C6H10N8O8Zn3 (P21/c): calculated and measured properties

Volume
- calculated, r2SCAN+rVV10: 10.03 Å³/atom
- experiment: 10.25 Å³/atom (120 K, diffraction)